Relaxed structures from a DFT study of interstitial Ar in MgAl2O4 (Fd-3m)

They can include metastable forms and reference structures, such as a clean host or a free molecule. Learned potentials proposed many of the starting structures, and made any amorphous part.

A periodic cell (Al24ArMg12O48, charge +3, atomic moments summing to 0.9 μB), relaxed in r2SCAN with forces of up to 0.29 eV/Å left:
85
Lattice="-8.0847 -4.0424 4.0424 -4.0424 4.0424 8.0847 -4.0424 8.0847 -4.0424" pbc="T T T"
Al -3.972 6.017 -1.952
Al -5.807 8.078 -1.961
O -5.907 6.217 -1.885
O -9.941 4.059 -0.074
O -4.109 6.2 -0.062
O -5.906 8.008 -0.096
Al -8.006 4.074 0.029
Al -6.019 6.09 0.04
Al -1.917 2.062 0.082
O -3.827 1.899 0.2
O -6.111 4.186 0.152
O -7.914 5.973 0.16
Mg -7.029 9.127 1.035
Mg -11.11 4.956 1.165
Mg -7.252 1.235 1.279
O -7.915 4.183 1.947
O -2.135 1.841 1.992
O -10.144 1.917 1.964
O -6.123 6.015 1.956
O -9.955 6.245 2.034
Al -10.081 0.003 2.08
Al -3.976 2.302 2.053
Al -6.029 4.13 2.062
Al -8.005 6.127 2.054
O -5.856 2.204 2.159
O -12.141 3.887 2.221
O -4.086 4.066 2.175
O -8.162 8.046 2.164
Ar -4.282 -0.196 2.255
O -8.21 -0.118 2.255
Mg -9.051 3.092 3.044
Mg -4.975 7.126 3.066
Mg -5.673 -1.629 3.75
O -4.099 2.174 3.933
O -8.187 6.229 3.922
O -9.979 8.037 3.94
O -8.07 -1.913 4.031
O -9.966 -0.118 4.044
O -5.911 3.961 3.955
Al -10.082 6.149 4.011
Al -8.076 0.058 4.122
Al -6.022 2.067 4.076
Al -12.088 4.059 4.112
Al -4.037 4.06 4.12
O -10.182 4.216 4.096
Al -8.038 8.123 4.07
O -6.18 0.172 4.218
O -7.959 1.951 4.16
O -11.975 5.97 4.155
O -6.121 8.192 4.209
O -7.908 10.024 4.223
Mg -6.981 5.169 4.978
Mg -11.045 1.112 5.095
Mg -11.104 9.159 5.075
Al -10.034 4.133 5.892
O -10.155 6.018 5.908
O -7.984 0.189 6.025
O -6.168 1.985 5.991
Al -8.062 2.063 6.045
O -8.123 4.005 6.045
O -3.904 4.141 6.004
O -11.919 4.201 5.988
O -7.927 8.187 6.008
Al -6.027 0.097 6.111
Al -12.078 6.114 6.082
Al -14.117 8.056 6.099
O -13.999 6.191 6.229
O -12.2 8.006 6.189
O -9.964 2.274 6.253
O -5.918 6.153 6.285
Mg -9.056 -1.011 7.106
Mg -4.975 3.008 7.116
Mg -9.066 7.089 7.124
Al -7.841 4.131 7.787
O -9.744 4.611 7.892
O -8.211 2.321 8.007
O -12.216 6.233 8.003
Al -10.082 1.895 8.128
Al -14.102 6.062 8.13
O -10.179 0.092 8.218
O -12.034 1.881 8.256
O -6.109 4.143 8.294
O -10.574 3.684 8.422
O -10.22 1.871 10.046
Al -12.121 2.009 10.148

A periodic cell (Al52ArMg26O104, charge +3, atomic moments summing to 0.9 μB), relaxed in r2SCAN:
183
Lattice="12.1271 4.0424 0 4.0424 0 12.1271 0 -12.1271 4.0424" pbc="T T T"
Al 6.056 2.008 0.034
Mg 9.147 1.043 1.045
Mg 4.342 -2.326 1.685
O 2.045 -2.119 1.918
O 10.041 -2.146 1.935
O 4.127 -0.018 1.922
O 12.273 0.142 1.926
Al 2.018 -4.085 2.033
Al 8.119 -2.034 2.039
Al 6.082 0.011 2.049
Al 12.145 2.045 2.046
O 6.186 -1.896 2.139
O 7.99 -0.118 2.095
O 10.249 2.163 2.141
O 3.916 -4.171 2.152
Mg 7.079 -5.075 3.03
Mg 11.156 -1.005 3.035
Mg 2.891 -0.874 3.187
O 3.951 -5.979 3.936
O 12.02 -5.962 3.936
O 2.131 -4.179 3.939
O 10.24 -4.165 3.943
O 7.99 -1.91 3.914
O 6.192 -0.105 3.937
O 12.044 2.16 3.943
O 6.167 -8.225 3.966
Al 2.036 -6.087 4.045
Al 10.112 -6.074 4.04
Al 12.156 -4.056 4.049
O 4.144 -2.127 4.04
Al 6.094 -2.018 4.044
Al 8.1 0.011 4.022
Al 10.106 2.04 4.025
Al 8.088 -8.099 4.06
Al 4.038 -4.082 4.051
O 5.957 -3.934 4.139
O 12.264 -2.142 4.14
O 10.012 0.131 4.104
O 8.198 1.916 4.128
O 4.126 -10.237 4.189
O 1.93 -7.989 4.172
O 9.997 -7.98 4.162
O 8.196 -6.181 4.152
Mg 9.096 -3.045 5.002
Mg 13.149 0.999 5.043
Mg 1.013 -11.105 5.051
Mg 5.059 -7.085 5.082
Mg 5.063 1.012 5.051
O 4.145 -3.913 5.93
O 5.931 -2.121 5.923
O 8.206 0.104 5.919
O 9.994 1.917 5.912
O 5.916 -10.239 5.987
O 8.197 -7.97 5.965
O 1.926 -6.175 5.96
O 9.993 -6.168 5.951
Al 6.055 -4.038 6.043
O 12.252 -3.919 5.953
Al 4.026 -2.01 6.044
Al 12.16 -2.012 6.029
Al 10.124 0.035 5.984
Al 8.078 2.008 6.045
Al 4.02 -10.111 6.094
Al 2.031 -8.078 6.077
Al 10.113 -8.07 6.066
Al 8.088 -6.062 6.053
O 10.222 -1.892 6.071
O 2.116 -10.004 6.211
O 3.93 -8.203 6.198
O 12.044 -8.171 6.201
O 6.185 -5.94 6.183
O 7.977 -4.129 6.156
O 2.118 -1.893 6.153
O 3.909 -0.103 6.151
O 12.032 -0.114 6.157
Mg 11.136 -5.051 7.011
Mg 7.046 -0.978 7.028
Mg 7.064 -9.096 7.069
Mg 3.046 -5.051 7.067
O 3.912 -1.905 7.948
Al 10.07 -1.945 7.868
O 10.208 -0.062 7.877
O 3.91 -10.003 7.999
O 2.121 -8.175 8.002
O 10.214 -8.173 7.982
O 8.01 -5.904 7.987
O 6.178 -4.127 7.97
Al 8.045 -4.014 8.024
O 11.971 -1.908 7.968
Al 1.996 -10.051 8.125
Al 4.054 -8.069 8.094
Al 12.086 -8.052 8.113
Al 6.072 -6.053 8.091
O 10.027 -3.841 8.134
Al 4.029 -0.003 8.079
Al 12.143 0.002 8.072
Al 14.147 2.015 8.087
O 5.973 -7.958 8.193
O 4.17 -6.154 8.199
O 8.177 -2.116 8.17
O 5.933 0.092 8.186
O 14.051 0.099 8.191
O 12.248 1.892 8.206
O 1.826 -11.924 8.28
O 12.175 -6.112 8.261
Mg 9.055 -7.111 9.088
Mg 4.995 -3.042 9.056
Mg 13.134 -2.998 9.106
Mg 9.103 1.008 9.08
O 9.974 -1.468 9.77
Al 10.128 -4.212 9.861
O 4.182 -7.954 9.99
O 5.991 -6.152 9.999
O 8.291 -3.863 9.987
O 4.129 0.108 9.993
O 12.27 0.102 9.995
O 14.053 1.908 10.002
Al 6.079 -8.08 10.102
O 12.191 -7.946 10.052
Al 4.072 -6.051 10.109
Al 12.146 -6.092 10.145
O 14.006 -6.133 10.059
Al 7.893 -1.991 10.059
Al 6.004 0.024 10.091
Al 14.173 0.001 10.105
Al 12.142 2.008 10.12
O 6.172 -9.997 10.206
O 7.982 -8.213 10.231
Al 14.126 -8.069 10.15
O 3.939 -4.145 10.229
O 6.091 -1.916 10.195
O 14.278 -1.918 10.241
O 7.925 -0.103 10.182
O 10.171 -5.953 10.303
O 11.979 -4.175 10.302
O 10.212 2.082 10.252
O 10.379 -2.467 10.597
Mg 11.134 -9.185 11.1
Mg 3.124 -9.111 11.092
Mg 7.11 -5.044 11.131
Mg 15.159 3.03 11.13
Mg 11.324 -0.833 11.355
O 7.959 -10.035 12.006
O 6.17 -8.212 12.015
O 14.239 -8.191 12.024
O 3.977 -5.932 12.031
O 7.95 -1.892 11.955
O 6.153 -0.104 11.996
O 14.274 -0.103 12.038
O 12.019 2.101 12.041
Al 6.056 -10.127 12.115
Al 8.048 -8.156 12.142
O 11.947 -5.91 12.074
Al 4.068 -4.028 12.133
Al 6.028 -2.006 12.112
Al 8.059 0.022 12.098
O 4.16 -10.234 12.238
Al 10.116 -6.367 12.161
O 8.242 -6.221 12.232
Al 12.418 -4.071 12.154
O 5.975 -3.916 12.237
Al 14.237 -1.998 12.159
O 9.996 -8.13 12.257
O 14.187 -3.947 12.253
O 12.337 -2.19 12.268
O 4.168 -2.111 12.274
O 9.964 0.114 12.272
Ar 9.879 -3.91 12.515
Mg 5.065 -7.094 13.14
Mg 13.14 -7.093 13.181
O 5.95 -10.223 14.033
O 8.194 -8.011 14.044
O 10.014 -6.246 14.031
O 12.288 -3.964 14.025
Al 4.042 -10.111 14.148
Al 10.093 -8.163 14.206
Al 8.086 -6.097 14.163
Al 14.219 -4.043 14.196
O 3.967 -8.207 14.278
O 12.007 -8.223 14.275
O 6.189 -5.979 14.252
O 14.266 -5.951 14.258
Mg 7.062 -9.114 15.171

A periodic cell (Al52ArMg26O104, charge +3, atomic moments summing to 0.9 μB), relaxed in r2SCAN:
183
Lattice="12.1271 4.0424 0 4.0424 0 12.1271 0 -12.1271 4.0424" pbc="T T T"
Mg 9.073 1.052 1.005
O 1.937 -2.161 1.901
O 9.992 -2.139 1.932
O 4.139 0.065 1.9
O 12.245 0.1 1.912
Al 2.032 -4.063 2.005
Al 8.086 -2.027 2.024
Al 6.047 -0.063 2.009
Al 12.185 1.982 2.023
O 3.946 -4.162 2.117
O 7.963 -0.105 2.115
O 10.244 2.187 2.095
O 6.162 -1.921 2.156
Mg 7.051 -5.057 3.033
Mg 3.025 -1.041 3.031
Mg 11.135 -1.019 3.026
Al 8.286 -8.023 3.702
O 6.391 -7.54 3.803
O 3.93 -5.942 3.901
O 2.136 -4.159 3.917
O 7.952 -1.884 3.932
O 6.169 -0.011 3.936
O 12.035 2.135 3.92
Al 2.023 -6.066 4.03
O 12.036 -5.96 3.957
O 10.226 -4.157 3.961
Al 4.037 -4.033 4.024
Al 12.158 -4.033 4.048
Al 8.124 -0.009 4.035
Al 10.121 2.024 4.022
O 4.103 -10.295 4.147
Al 10.177 -6.024 4.05
Al 6.053 -2.019 4.056
O 10.016 0.116 4.13
O 8.21 1.897 4.147
O 1.935 -7.989 4.164
O 10.021 -7.996 4.2
O 8.263 -6.2 4.196
O 5.957 -3.93 4.167
O 4.151 -2.128 4.17
O 12.251 -2.137 4.156
O 1.961 0.101 4.183
O 5.551 -8.471 4.335
Mg 1.101 -11.097 5.026
Mg 9.135 -2.948 5.02
Mg 13.141 0.993 5.038
Mg 4.939 0.869 5.184
Mg 4.837 -6.857 5.287
O 8.214 0.107 5.946
O 10.009 1.919 5.923
O 5.917 -10.29 5.951
O 1.939 -6.181 5.959
O 9.964 -6.239 5.982
O 4.151 -3.961 5.957
O 12.246 -3.94 5.962
O 5.928 -2.099 5.96
Al 4.01 -10.146 6.057
Al 2.01 -8.095 6.089
Al 10.399 -8.072 6.064
Al 8.125 -5.786 6.057
Al 6.048 -3.981 6.076
Al 4.007 -2.059 6.092
Al 12.143 -2.014 6.068
Al 10.126 0.008 6.057
Al 8.119 2.017 6.058
Al 14.135 4.015 6.093
O 2.153 -10.013 6.218
O 3.894 -8.215 6.244
O 12.166 -8.195 6.173
O 6.245 -5.902 6.165
O 7.992 -4.017 6.161
O 2.105 -1.946 6.195
O 10.241 -1.889 6.171
O 3.878 -0.185 6.243
O 12.032 -0.106 6.174
Ar 7.818 -8.306 6.26
Mg 11.137 -5.051 7.099
Mg 2.984 -5.011 7.109
Mg 7.089 -1.003 7.072
Mg 6.376 -9.78 7.77
O 10.254 -8.176 7.926
O 8.007 -5.917 7.924
O 4.048 -10.013 7.998
O 2.132 -8.221 8.014
O 6.19 -4.132 7.968
O 3.911 -1.946 8.01
O 12.026 -1.902 7.977
O 10.22 -0.089 7.973
Al 2.045 -10.119 8.116
Al 12.192 -8.096 8.11
Al 4.011 -8.047 8.119
Al 6.078 -6.037 8.093
Al 8.09 -3.984 8.11
Al 10.113 -2.004 8.075
Al 4.031 -0.031 8.117
Al 12.118 -0.002 8.083
Al 14.133 2.013 8.103
O 5.926 -7.947 8.204
O 12.264 -6.19 8.188
O 4.154 -6.144 8.171
O 9.996 -3.917 8.168
O 8.204 -2.105 8.196
O 5.947 0.117 8.172
O 14.01 0.122 8.239
O 12.21 1.905 8.191
Mg 9.101 -7.074 9.063
Mg 5.059 -3.045 9.109
Mg 13.142 -3.021 9.099
Mg 9.087 1.026 9.086
O 12.25 -7.969 9.99
O 4.14 -7.94 10.005
O 14.063 -6.187 10.012
O 5.952 -6.144 9.985
O 8.202 -3.925 9.984
O 10.001 -2.13 9.976
O 4.162 0.117 10.003
O 12.2 0.135 10.026
O 13.999 1.932 10.033
O 6.169 -9.994 10.087
Al 6.05 -8.039 10.107
Al 4.028 -6.035 10.112
Al 12.138 -6.045 10.084
Al 10.117 -4.025 10.077
Al 8.093 -2.015 10.096
Al 6.079 -0.003 10.092
Al 14.13 0.006 10.135
Al 12.109 2.003 10.051
O 7.959 -8.189 10.178
O 10.219 -5.935 10.163
O 3.914 -4.138 10.228
O 12.024 -4.142 10.2
O 6.18 -1.911 10.201
O 14.243 -1.898 10.228
O 7.986 -0.108 10.209
O 10.196 2.221 10.247
Mg 3.034 -9.073 11.119
Mg 11.143 -9.113 11.065
Mg 7.077 -5.031 11.103
Mg 11.133 -1.066 11.101
Mg 15.214 2.998 11.101
O 7.959 -9.993 11.984
O 6.156 -8.21 11.988
O 14.25 -8.22 12.034
O 3.92 -5.95 12.024
Al 10.092 -6.027 12.04
O 12.003 -5.938 11.977
O 10.215 -4.139 11.99
O 7.979 -1.936 12.001
O 6.173 -0.139 11.998
O 14.238 -0.096 12.037
O 11.953 2.291 12.011
Al 6.054 -10.113 12.115
Al 8.058 -8.072 12.067
O 9.983 -7.968 12.11
Al 4.038 -4.049 12.134
Al 12.125 -4.039 12.119
Al 6.069 -2.047 12.11
Al 14.145 -2.02 12.142
Al 8.055 -0.061 12.119
Al 10.077 1.858 12.121
O 4.146 -10.226 12.223
O 8.188 -6.174 12.203
O 5.95 -3.945 12.228
O 4.164 -2.14 12.248
O 10.004 0.049 12.218
O 14.035 -3.944 12.255
O 12.239 -2.144 12.254
Mg 13.191 -6.995 13.034
Mg 5.042 -7.082 13.129
Mg 9.1 -3.038 13.129
Al 10.117 -8.053 13.905
O 10.019 -6.16 13.948
O 5.965 -10.211 14.031
O 8.239 -7.974 13.996
Al 4.065 -10.104 14.143
O 12.034 -8.167 14.086
Al 8.083 -6.058 14.115
O 12.234 -3.948 14.055
O 6.181 -5.974 14.243
Al 14.148 -4.038 14.155
O 3.932 -8.206 14.27
O 14.259 -5.973 14.289
Mg 7.103 -9.082 15.141

A periodic cell (Al52ArMg26O104), relaxed in r2SCAN:
183
Lattice="12.1271 4.0424 0 4.0424 0 12.1271 0 -12.1271 4.0424" pbc="T T T"
Al 6.053 1.968 0.02
Mg 9.132 0.969 0.924
O 4.149 0.107 1.906
Al 2.079 -4.052 2.044
O 1.959 -2.149 1.959
O 10.111 -2.103 1.966
Al 6.078 -0.024 2.005
O 12.305 0.076 1.96
Al 12.169 1.966 2.044
O 3.971 -4.187 2.121
O 6.221 -1.904 2.125
Al 8.188 -1.92 2.078
O 10.221 2.13 2.087
O 8.006 -0.045 2.158
Mg 7.009 -5.025 2.788
Mg 3.07 -1.019 3.033
Mg 11.169 -0.988 3.08
O 12.021 -5.959 3.944
O 2.161 -4.151 3.942
O 6.178 -0.108 3.92
O 12.01 2.149 3.914
O 6.121 -8.283 3.982
Al 8.009 -8.081 4.022
O 9.963 -7.945 4.022
O 3.895 -5.967 3.982
Al 10.073 -6.004 4.038
Al 4.076 -4.053 4.024
O 10.245 -4.133 3.973
Al 6.094 -2.033 4.008
O 8.006 -1.848 3.965
Al 8.084 0.036 4.047
Al 10.091 2.035 4.013
O 8.149 -6.153 4.099
Al 2.016 -6.051 4.085
O 5.98 -3.95 4.123
Al 12.135 -4.029 4.061
O 4.181 -2.143 4.131
O 1.89 0.128 4.093
O 8.195 1.937 4.144
O 4.128 -10.244 4.16
O 1.909 -7.977 4.171
O 12.254 -2.124 4.191
O 10.015 0.141 4.15
Mg 5.057 -7.071 5.045
Mg 5.071 1.022 5.009
Mg 13.137 1.005 5.001
Mg 1.031 -11.08 5.079
Mg 9.098 -3.002 5.057
O 8.195 -7.981 5.906
O 9.976 -6.194 5.909
O 4.165 -3.931 5.943
O 5.965 -2.138 5.923
O 8.206 0.133 5.947
O 9.997 1.948 5.914
O 5.953 -10.243 5.955
Al 10.08 -8.095 6.029
O 1.926 -6.165 5.984
Al 8.065 -6.054 6.016
Al 6.075 -4.048 6.035
O 12.252 -3.918 5.967
Al 4.069 -2.023 6.012
Al 10.132 0.029 6.042
Al 4.058 -10.111 6.051
O 11.997 -8.213 6.098
Al 2.036 -8.063 6.067
Al 12.137 -2.007 6.089
O 2.126 -1.889 6.077
O 3.943 -0.103 6.1
Al 8.094 2.02 6.052
O 2.149 -9.977 6.161
O 3.943 -8.197 6.169
O 6.181 -5.962 6.166
O 7.988 -4.157 6.16
O 10.229 -1.889 6.199
O 12.057 -0.099 6.156
Mg 7.081 -9.106 7.036
Mg 11.063 -5.017 6.983
Mg 7.051 -0.993 7.028
Mg 3.051 -5.035 7.094
O 10.206 -8.17 7.938
O 3.916 -1.903 7.92
O 10.247 -0.016 7.907
Al 14.127 2.047 7.918
Al 2.05 -10.092 8.028
O 3.936 -9.999 7.954
O 2.132 -8.196 7.97
Al 12.115 -8.093 8.009
O 7.995 -5.954 7.961
O 6.169 -4.163 7.967
O 12.075 -1.863 7.983
Al 4.035 0.004 8.006
Al 4.057 -8.088 8.065
O 12.203 -6.16 8.061
Al 6.077 -6.075 8.069
Al 8.072 -4.028 8.058
O 8.13 -2.139 8.136
Al 10.079 -1.914 8.14
Al 12.153 0.028 8.077
O 12.198 1.917 8.109
O 5.969 -7.996 8.169
O 4.169 -6.193 8.185
O 10.004 -3.937 8.189
O 5.912 0.095 8.184
O 14.098 0.192 8.249
Mg 9.101 -7.056 9.117
Mg 5.009 -3.037 9.086
Mg 13.142 -3.042 9.104
Mg 9.062 0.951 9.08
O 13.809 2.45 9.736
O 12.196 -7.914 9.929
O 14.004 -6.149 9.918
Al 12.096 -6.03 9.852
Al 2.029 -12.095 10.033
O 4.164 -8.013 9.972
O 5.999 -6.228 9.972
O 8.228 -3.905 9.991
Al 10.123 -3.937 10.033
O 4.023 0.134 9.959
O 12.321 0.173 10.014
Al 6.072 -8.117 10.079
Al 4.095 -6.122 10.111
Al 8.089 -1.975 10.065
Al 6.026 -0.015 10.097
Al 11.994 2.024 10.072
O 6.181 -10.015 10.192
O 7.983 -8.204 10.226
O 4.053 -4.277 10.235
O 14.3 -1.961 10.22
O 6.14 -1.914 10.21
O 7.897 -0.075 10.222
Al 14.228 -0.118 10.164
O 10.15 2.084 10.211
O 12.058 -4.243 10.262
O 10.243 -5.92 10.358
O 14.641 1.64 10.569
Mg 11.012 -1.083 11.007
Mg 2.982 -9.067 11.11
Mg 11.09 -9.064 11.077
Mg 7.06 -5.051 11.074
O 10.342 -2.856 11.417
Mg 15.481 3.137 11.438
O 14.282 -8.168 11.898
O 7.948 -10.04 12.004
O 6.141 -8.242 11.995
O 4.01 -6.034 12.021
O 7.945 -1.896 12.02
O 6.093 -0.122 12.009
O 12.01 2.117 11.981
Al 6.032 -10.129 12.1
Al 8.01 -8.159 12.144
Al 11.899 -3.626 12.147
O 14.396 -0.195 12.087
Al 8.069 -0.017 12.133
O 4.127 -10.21 12.205
O 9.941 -8.002 12.247
Al 9.857 -6.172 12.239
Al 4.132 -4.121 12.159
O 13.999 -3.9 12.247
Al 6.117 -2.06 12.159
Al 14.241 -2.035 12.192
O 9.987 0.098 12.221
Ar 12.482 -6.327 12.293
O 8.072 -6.22 12.265
O 6.02 -3.974 12.27
O 4.277 -2.226 12.334
O 12.399 -1.883 12.304
O 10.555 -4.687 12.771
Mg 9.222 -3.086 13.033
Mg 5.098 -7.109 13.167
Mg 13.77 -7.707 13.785
O 5.906 -10.244 14.025
O 8.081 -8.08 14.022
Al 4.042 -10.061 14.141
O 12.334 -3.769 14.129
Al 10.004 -8.166 14.208
O 9.821 -6.388 14.219
Al 8.012 -6.13 14.227
Al 14.154 -3.997 14.157
O 3.949 -8.19 14.277
O 11.901 -8.187 14.263
O 6.16 -5.973 14.306
O 14.277 -5.916 14.283
Mg 7.015 -9.158 15.191

A periodic cell (Al24ArMg12O48, charge +3, net moment 1 μB), relaxed in HSE06 with forces of up to 0.17 eV/Å left:
85
Lattice="-8.0847 -4.0424 4.0424 -4.0424 4.0424 8.0847 -4.0424 8.0847 -4.0424" pbc="T T T"
Al -5.804 8.073 -1.961
Al -3.974 6.016 -1.949
O -5.91 6.212 -1.884
O -9.94 4.051 -0.075
O -4.108 6.198 -0.059
O -5.906 8.005 -0.096
Al -8.008 4.071 0.023
Al -6.018 6.086 0.039
Al -1.912 2.062 0.081
O -6.112 4.185 0.149
O -3.819 1.889 0.201
O -7.916 5.971 0.158
Mg -7.03 9.127 1.033
Mg -11.108 4.954 1.165
Mg -7.296 1.271 1.324
O -7.913 4.175 1.942
O -2.133 1.836 1.991
O -10.141 1.906 1.959
O -6.125 6.014 1.952
O -9.956 6.249 2.036
Al -10.082 -0.01 2.084
Al -3.974 2.304 2.053
Al -6.027 4.129 2.059
Al -8.009 6.125 2.05
O -5.855 2.203 2.161
O -12.137 3.884 2.221
O -4.087 4.069 2.173
O -8.165 8.045 2.162
Ar -4.271 -0.192 2.262
O -8.214 -0.123 2.258
Mg -9.059 3.095 3.041
Mg -4.974 7.122 3.066
Mg -5.676 -1.628 3.745
O -4.098 2.174 3.931
O -8.192 6.226 3.918
O -9.982 8.037 3.939
O -8.068 -1.913 4.032
O -5.909 3.962 3.953
Al -10.088 6.152 4.015
O -9.969 -0.119 4.05
Al -8.079 0.054 4.122
Al -6.02 2.071 4.076
Al -12.092 4.06 4.109
Al -4.035 4.066 4.118
O -10.188 4.216 4.083
Al -8.04 8.118 4.067
O -6.18 0.175 4.214
O -7.961 1.951 4.152
O -11.98 5.971 4.154
O -6.125 8.189 4.212
O -7.905 10.017 4.227
Mg -6.983 5.171 4.975
Mg -11.041 1.115 5.101
Mg -11.109 9.16 5.074
Al -10.037 4.135 5.871
O -10.154 6.01 5.908
O -7.984 0.191 6.024
O -6.168 1.989 5.99
Al -8.061 2.063 6.042
O -8.133 4.007 6.042
O -3.902 4.139 6.001
O -11.919 4.196 5.984
O -7.926 8.185 6.006
Al -6.028 0.099 6.11
Al -12.076 6.109 6.081
Al -14.116 8.056 6.099
O -13.997 6.188 6.226
O -12.197 8 6.188
O -9.962 2.287 6.259
O -5.919 6.145 6.283
Mg -9.058 -1.01 7.104
Mg -4.967 3.003 7.116
Mg -9.065 7.081 7.125
Al -7.825 4.132 7.781
O -9.754 4.622 7.926
O -8.211 2.333 8.006
O -12.216 6.229 8
Al -10.091 1.904 8.137
Al -14.101 6.06 8.123
O -10.175 0.096 8.216
O -12.023 1.881 8.254
O -6.1 4.139 8.295
O -10.549 3.731 8.44
O -10.213 1.865 10.044
Al -12.116 2.006 10.147

A periodic cell (Al24ArMg12O48, charge +2), relaxed in HSE06 with forces of up to 0.23 eV/Å left:
85
Lattice="-8.0847 -4.0424 4.0424 -4.0424 4.0424 8.0847 -4.0424 8.0847 -4.0424" pbc="T T T"
Al -4.016 6.197 -2.004
O -5.961 6.285 -1.998
O -10.035 4.058 -0.159
O -4.216 6.277 -0.152
O -6.046 8.056 -0.187
Al -2.064 2.133 -0.059
Al -8.134 4.136 -0.107
O -8.052 6.08 -0.072
Al -6.103 6.156 -0.115
O -3.993 2.004 0.022
O -6.242 4.266 0.007
Mg -7.138 1.102 0.935
Mg -7.124 9.195 0.944
Mg -11.151 5.164 0.981
Al -8.138 6.193 1.711
O -3.975 0.192 1.799
O -2.184 1.982 1.813
O -8.055 4.322 1.813
O -6.271 6.075 1.802
Al -2.074 0.098 1.937
O -10.193 2.023 1.896
Al -4.1 2.115 1.916
Al -6.111 4.151 1.92
Al -10.1 0.097 2.004
O -6.019 2.235 2.023
O -4.208 4.023 2.03
O -8.211 -0.024 2.08
O -12.286 4.051 2.094
O -10 6.329 2.206
O -8.215 8.023 2.195
Mg -5.151 -0.884 2.872
Mg -9.103 3.158 2.988
Mg -5.115 7.133 2.976
O -10.145 8.839 3.569
O -4.2 2.199 3.828
O -5.986 4.023 3.813
O -8.21 -1.808 3.898
O -10.02 -0.02 3.894
Al -6.118 2.137 3.894
Al -4.09 4.116 3.932
Al -8.141 0.095 3.97
Al -12.26 4.109 4.007
Al -10.422 6.043 4.013
O -6.181 0.218 4.083
O -8.023 1.988 4.067
O -10.317 4.237 4.075
O -12.19 6.055 4.096
O -6.184 8.296 4.12
Al -8.008 8.399 4.061
Ar -7.857 5.879 4.227
O -7.894 10.165 4.194
O -9.772 7.747 4.422
Mg -11.175 1.092 4.965
Mg -11.291 9.301 5.093
Mg -6.424 4.428 5.67
O -6.238 2.198 5.785
O -7.999 0.216 5.874
Al -6.121 0.16 5.891
O -12.123 4.234 5.886
O -4.112 4.213 5.899
O -10.318 5.97 5.904
Al -8.192 2.112 5.988
Al -10.197 4.1 6.023
Al -12.237 6.132 6.036
O -7.922 8.328 5.953
O -10.083 2.207 6.097
O -8.28 3.999 6.116
O -5.964 6.262 6.144
O -12.319 8.038 6.097
O -14.133 6.263 6.163
Mg -9.204 -0.883 6.965
Mg -9.154 7.167 6.965
Mg -5.044 2.96 7.149
O -8.32 2.229 7.911
O -10.095 4.009 7.913
O -12.278 6.285 7.921
Al -10.198 2.099 8.015
Al -8.195 4.137 8.01
O -6.238 4.234 8.014
O -10.306 0.175 8.146
O -12.083 1.98 8.135
Al -14.122 6.207 8.091
O -10.298 1.961 9.932
Al -10.198 0.073 10.05
Al -12.167 2.118 10.059

A periodic cell (Al24ArMg12O48, charge +1, net moment 1 μB), relaxed in HSE06 with forces of up to 0.11 eV/Å left:
85
Lattice="-8.0847 -4.0424 4.0424 -4.0424 4.0424 8.0847 -4.0424 8.0847 -4.0424" pbc="T T T"
Al -4.001 6.223 -1.993
O -5.965 6.286 -2.007
O -10.018 4.068 -0.167
O -6.061 8.055 -0.198
Al -2.073 2.134 -0.065
Al -8.128 4.132 -0.127
O -8.05 6.068 -0.073
Al -6.109 6.148 -0.136
O -4.219 6.289 -0.146
O -4.005 2.012 0.007
O -6.237 4.253 -0.013
Mg -7.14 1.099 0.928
Mg -7.133 9.189 0.941
Mg -11.149 5.15 0.978
Al -8.129 6.177 1.711
O -3.982 0.208 1.801
O -2.184 1.988 1.81
O -8.046 4.311 1.801
O -6.259 6.058 1.778
Al -2.08 0.092 1.93
O -10.172 2.038 1.914
Al -4.099 2.12 1.903
Al -6.099 4.15 1.895
Al -10.121 0.11 1.988
O -6.018 2.23 2.018
O -4.195 4.017 2.017
O -8.214 -0.032 2.075
O -12.288 4.071 2.116
O -8.196 7.982 2.146
O -10.001 6.296 2.22
Mg -5.14 -0.892 2.871
Mg -9.097 3.176 2.998
Mg -5.17 7.127 3.005
O -9.944 9.15 3.403
O -4.201 2.205 3.821
O -5.974 4.05 3.766
O -8.204 -1.803 3.905
O -10.009 -0.024 3.899
Al -6.123 2.154 3.886
Al -4.093 4.118 3.93
Al -8.131 0.096 3.975
Al -12.276 4.109 4.023
O -6.168 0.227 4.115
O -8.041 1.972 4.055
O -10.321 4.229 4.107
O -12.194 6.036 4.116
Al -10.413 6.038 4.064
O -6.261 8.308 4.12
Al -8.184 8.472 4.058
Ar -7.82 5.864 4.198
O -7.861 10.246 4.228
O -9.746 7.595 4.579
Mg -11.174 1.093 4.953
Mg -11.145 9.163 4.974
Mg -6.443 4.431 5.641
O -6.29 2.38 5.702
Al -6.09 0.104 5.941
O -7.96 0.221 5.91
O -12.168 4.194 5.897
O -4.105 4.215 5.899
Al -8.163 2.128 5.999
O -10.392 5.886 6.005
O -7.922 8.392 5.992
O -10.07 2.185 6.108
O -8.314 4.014 6.133
Al -10.224 4.066 6.054
Al -12.256 6.108 6.055
O -5.97 6.266 6.141
O -12.311 8.028 6.082
O -14.143 6.262 6.163
Mg -9.175 7.165 6.875
Mg -9.194 -0.892 6.971
Mg -5.077 2.947 7.148
O -8.3 2.204 7.928
O -10.095 3.968 7.947
O -12.3 6.276 7.932
Al -10.179 2.079 8.032
Al -8.195 4.128 8.015
O -6.241 4.249 8.032
O -10.306 0.169 8.146
O -12.083 1.979 8.134
Al -14.135 6.199 8.103
O -10.304 1.956 9.94
Al -10.191 0.07 10.053
Al -12.172 2.112 10.06
